| Formula | Symmetry | Case | Method | Remark | Result | lab value |
|---|---|---|---|---|---|---|
| Ga7N6 | R3m | (0001) surface | DFT-r2SCAN | - | surface energy per unit area 0.78 J m⁻² | - |
| Hf4Sc2C7 | I4/mmm, No. 139 | - | anisotropic Eliashberg theory in r²SCAN | - | anisotropic Eliashberg T_c (r2SCAN) 0.6 K | - |
| NiMgSc2 | F-43m, No. 216 | - | DFT-r2SCAN | - | net magnetization 0.00 μ_B/atom | - |
| AuLiGe2Cl6 | P1, No. 1 | - | DFT-r2SCAN | with a line 79% as strong at 227 cm⁻¹ | dominant Raman peak position (120–400 cm⁻¹ window) 220 cm⁻¹ | - |
| Zr4O5N2 | I4cm, No. 108 | - | DFT-HSE06 | - | net magnetization 0.00 μ_B/atom | - |
| In3S4 | Fd-3m | - | DFT-r2SCAN | - | energy width ΔE of the transparent range above the lowest plasmon resonance 1.24 eV; spectral width of the hyperbolic region 0.00 eV; metric chroma (C*) 13; CIELAB lightness 46; CIE a* -6; CIE b* -12 | - |
| Lu2LaSi6N11 | P4bm, No. 100 | - | DFT-r2SCAN | - | net magnetization 0.00 μ_B/atom | - |
| GaTlCs6Sb4(010) surface | Cm, No. 8 | - | DFT-r2SCAN | - | surface energy per unit area 0.22 J m⁻² | - |
| TeO2(10-11) surface | P3221, No. 154 | - | DFT-r2SCAN | - | surface energy per unit area 0.57 J m⁻² | - |
| AlSiCN | P3m1 | - | Slack's formula on r²SCAN's elastic constants | - | lattice thermal conductivity at 300 K from the Slack model 126.9 W m⁻¹ K⁻¹ | - |
| AuSrO2 | C2/m, No. 12 | - | DFT-r2SCAN | - | electron–phonon contribution to dE_g/dT near 300 K (r2SCAN phonons, no thermal expansion) -0.689 meV/K | - |
| LiF | - | - | DFT-r2SCAN | - | average volume per atom 7.9 Å³/atom | volume = 8.17 Å³/atom (diffraction) |
| ZnF2 | P-3m1, No. 164 | - | HSE06+D3 | - | average volume per atom 12.2 Å³/atom | ZnF2 (P42/mnm): volume = 11.56 Å³/atom (293 K, diffraction) |
| MoTe2(0001) surface | R-3m, No. 166 | - | r²SCAN+rVV10 | - | ionization potential 5.03 eV | MoTe2 (P63/mmc): ionisation energy = 4.9 eV ((0001) face, photoemission) |
| NbTa2Ti4Al3O20 | Cm, No. 8 | - | DFT-r2SCAN | - | E_f -3.20 eV atom⁻¹ | - |
| CdHgAs2P2 | C2, No. 5 | - | Meep, on r²SCAN+rVV10 with the gap of HSE06 | - | wire-grid PER at 365 nm 51.7 dB; optical transmission through the wire-grid polarizer (WGP) at 365 nm 59 % | - |
| Pb2TiPoO6 | C2/m | - | DFT-HSE06 | - | average volume per atom 14.0 Å³/atom | - |
| cubic Zn3N2 | - | - | DFT-r2SCAN | - | E_f -0.03 eV atom⁻¹ | formation enthalpy = -23 kJ/mol (cubic) |
| PtSiS | P213, No. 198 | carriers: both | full matrix elements in PBEsol, on HSE06's bands | - | hole mobility μ_h (full matrix elements) 510 cm2/V·s | - |
| Al3SbTe3(001) surface | Pmm2, No. 25 | - | r²SCAN+rVV10 | may be polar | surface energy per unit area 0.64 J m⁻² | - |
| Ir3Pd2CuO6(01-12) surface | P-3m1, No. 164 | - | DFT-r2SCAN | - | work function 4.66 eV | - |
| W4Cd4Cu2K5Te8Cl15 | R3, No. 146 | - | r²SCAN+rVV10 | - | calculated E_gap 0.94 eV | - |
| GaBeBO4 | R-3, No. 148 | - | DFT-r2SCAN | - | G-modulus 84 GPa; E 219 GPa | - |
| Pd4BH2 | Cmmm | - | DFT-r2SCAN | - | E_f -0.17 eV atom⁻¹ | - |